Calculated properties

vdW-DF-cx run on TaTiSi2P2 in P4mm finished: computed band gap = 0.0 eV
optB88-vdW run on FrRbCuAgTe₂ in C2/m, no. 12 (remark: doubtful: the gap is so narrow that the bands may be inverted) finished: harmonic mean of the directional hole effective masses = 0.104 m_e
DFT (PBEsol) run on Zr2Ni2Sn in Cmmm, +1.5% biaxial strain in the (010) plane, other dimensions held (remark: without LO-TO splitting) finished: highest Γ-point phonon frequency = 246 1/cm
DFT (PBEsol) run on AlB4N5 in Imm2 (remark: doubtful) finished: harmonic mean of the directional hole effective masses = 0.956 m_e
DFT (r2SCAN) run on SrLaPd₄As₄ in Cmmm, no. 65 finished: ΔEf = -0.9 eV/atom
optB86b-vdW run on HfCo₂In in Fm3̄m, no. 225 (remark: without LO-TO splitting) finished: highest Γ-point phonon frequency = 208 1/cm
SevenNet-l3i5 (machine-learned potential) run on Ba₂AgAuO₄ in C2/m, no. 12 finished: volume per atom = 19 Å³/atom
hybrid DFT (HSE06) run on MnGaSi in I4/mmm, no. 139 finished: volume per atom = 13 Å³/atom
HSE06+D3(BJ) run on CaS₂O₆ in R3, no. 146 finished: volume per atom = 17 Å³/atom
DFT (PBEsol) run on thortveitite-type indium disilicate, uniaxially strained by -2% along [001] finished: volume per atom = 12 Å³/atom; vs lab value: unstrained In2Si2O7 (C2/m): volume 11.89 Å³/atom (300 K, diffraction)
DFT (LDA) run on CoAgSn4 in P4/mmm finished: electronic DOS in a window of about ±0.2 eV centered on the Fermi energy = 0.528 states/eV per atom
rVV10 run on Zr₂PtS₂Se₄ in P3m1, no. 156 finished: ΔEf = -1.1 eV/atom
DFT (PBEsol) run on ZnCd₄S₄Te in I4̄, no. 82 finished: computed band gap = 1.0 eV
DFT (PBEsol) run on Ti₂MoZn in Fm3̄m, no. 225 (remark: without LO-TO splitting) finished: highest Γ-point phonon frequency = 246 1/cm
vdW-DF2 run on AlSc₃Ru₂ in P4/mmm, no. 123 finished: volume per atom = 18 Å³/atom
DFT (PBEsol) run on K₂Li₂ThS₄ in C2/m, no. 12 finished: ΔEf = -1.6 eV/atom
DFT (r2SCAN) run on MgScNO in P4/mmm (remark: doubtful: two programs disagree under PBEsol) finished: mean clamped-ion dielectric constant = 6.193, isotropically averaged refractive index n(λ → ∞) = 2.489
HSE06+D3(BJ) run on Zr₃S₅Se in Cm, no. 8 finished: computed band gap = 1.2 eV
DFT (PBEsol) run on Zn₂Hg₂SeS₃ in P1, no. 1 (remark: without LO-TO splitting) finished: highest Γ-point phonon frequency = 326 1/cm
DFT (r2SCAN) run on BaAlGaSiSe6 in P1 (remark: doubtful) finished: harmonic mean of the directional hole effective masses = 1.028 m_e
optB86b-vdW run on MgAgInSn in P3m1, no. 156, in the unit cell of MgPdInSn finished: electronic DOS in a window of about ±0.2 eV centered on the Fermi energy = 0.311 states/eV per atom, mean magnitude of the group velocity on the Fermi surface = 9.055 10⁵ m/s
DFT (PBEsol) run on Ir₇In in Fm3̄m, no. 225 (remark: doubtful) finished: electronic DOS in a window of about ±0.2 eV centered on the Fermi energy = 0.770 states/eV per atom
DFT (r2SCAN) run on Sr₂ZnPbTe₄ in P2/m, no. 10 finished: computed Eg (direct) = 1.135 eV
DFT (PBEsol) run on Cs₄TlBr₅ in I4, no. 79, under biaxial strain of +0.5% in the (001) plane (remark: without LO-TO splitting) finished: highest Γ-point phonon frequency = 84 1/cm
hybrid DFT (HSE06) run on bismuth niobate (BiNbO₄) in Cmc2₁, no. 36, +2.25% strain along [010], no Poisson relaxation finished: computed Eg (direct) = 3.978 eV; vs lab value: unstrained BiNbO4 (P-1): band gap 3.36 eV (powder, diffuse reflectance)
MACE-MPA-0 (machine-learned potential) run on LaAgOSe in P4/nmm, no. 129, uniaxially strained by +2% along [001] (remark: without LO-TO splitting) finished: highest Γ-point phonon frequency = 426 1/cm
PET-OMat-S (machine-learned potential) run on KBaAgVSe₄ in I4̄, no. 82 finished: volume per atom = 30 Å³/atom
v2-sregTM run on BeMg₃S₄ in Cm, no. 8 (remark: doubtful) finished: electron band mass = 0.49 m_e
HISS run on Au₂In in Fd3̄m, no. 227 finished: volume per atom = 20 Å³/atom
DFT (r2SCAN) run on Ag₃Au₃TaNbS₈ in C222, no. 21 finished: ΔEf = -0.5 eV/atom
DFT (r2SCAN) run on NbCu in P4/mmm, no. 123 finished: electronic DOS in a window of about ±0.2 eV centered on the Fermi energy = 0.795 states/eV per atom, mean magnitude of the group velocity on the Fermi surface = 5.610 10⁵ m/s, G_VRH = 54.50 GPa, Young's modulus E in the Hill approximation = 148.0 GPa, elastic tensor component C11 = 242.1 GPa, elastic tensor component C12 = 142.6 GPa
DFT (PBEsol) run on MoPt2 in Immm, -3% uniaxial strain along [010] finished: volume per atom = 15 Å³/atom; vs lab value: unstrained MoPt2 (Immm): volume 14.77 Å³/atom (diffraction)